Calculated properties

[SevenNet-l3i5 (machine-learned potential)] GaMn3Hf2 (P63/mmc) (remark: without LO-TO splitting): highest zone-center phonon = 265 cm⁻¹
[PBEsol] ordered NiRuCo2Si1.5Ge0.5 (Pm): magnetic moment = 0.12 μB per atom
[PBEsol] InAlO3, (100) film, about 10 Å thick (on the ordered crystal's own axes), with S for the outermost O: electron affinity = 4.92 eV
[HSE06] SrTiN2 (P4/nmm), (100) surface, 13.5 Å film: calculated band gap = 2.36 eV; vs measured: bulk SrTiN2 (P4/nmm): band gap 1.63 eV (polycrystal, optical absorption edge)
[r2SCAN] TaTi (Cmmm): lattice constant a = 4.699 Å, lattice constant b = 16.04 Å, lattice constant c = 4.672 Å, density = 10.79 g/cm³, mean distance to the nearest neighbour = 2.769 Å, shortest distance between two atoms = 2.728 Å
[r2SCAN] InAg2Zr (P4mm), (110) surface plane, 6.8 Å thick film: work function = 4.12 eV
[HSE06] Ga4BAs5 (R3m), neutral missing Ga atom (site 1 of 4), 40-atom simulation cell: calculated gap between filled and empty levels = 0.000 eV
[PET-MAD-S 1.6 (machine-learned potential)] Cu4MgCa2Si3 (P-4m2), Bi incorporated on the Si sublattice (4-fold site), 1-in-12 replacement: substitution energy = 0.16 eV
[WC] Al3PdSc3Si2 (P-62m) (remark: doubtful: it includes the strain energy of another functional's geometry): formation energy = -0.84 eV per atom
[HSE06] Mg6Ga5Al (Immm), neutral Mg vacancy (next to 2 Al, 6 Ga and 4 Mg), 36-atom cell: density of states within about 0.4 eV of the Fermi level = 0.315 states/eV per atom
[HSE06] ZnAuLaAs2 (P3m1), neutral As antisite on the Zn site, 45-atom simulation cell: density of states within about 0.4 eV of the Fermi level = 0.134 states/eV per atom
[SCAN+rVV10] Na4CoO4 (P-1), Cl substituting for O (site 4 of 4), 1 in 16 (remark: not the ground state): net spin moment of the cell = 19 μB, largest spin moment on one atom = 3.140 μB
[HSE06] AgAu4 (C2/m): density of states within about 0.4 eV of the Fermi level = 0.226 states/eV per atom
[HISS] tetragonal perovskite MnKF3 (I4/mcm), Cu incorporated on the Mn sublattice, 1-in-8 replacement: calculated gap between filled and empty levels = 3.973 eV, net spin moment of the cell = 4 μB, largest spin moment on one atom = 4.452 μB
[r2SCAN] ordered In0.25Ga0.75Sb (Pm), Si incorporated on the Ga sublattice (site 2 of 3), 1-in-12 replacement: lattice constant a = 7.220 Å, lattice constant b = 4.412 Å, lattice constant c = 7.674 Å, mean distance from the doped site to its 4 nearest neighbours = 2.657 Å, change in volume per atom = 0.569 %
[r2SCAN] Ru5TiSi4 (P4/mmm): lattice constant a = 2.946 Å, lattice constant c = 14.69 Å, density = 8.667 g/cm³, mean distance to the nearest neighbour = 2.536 Å, shortest distance between two atoms = 2.516 Å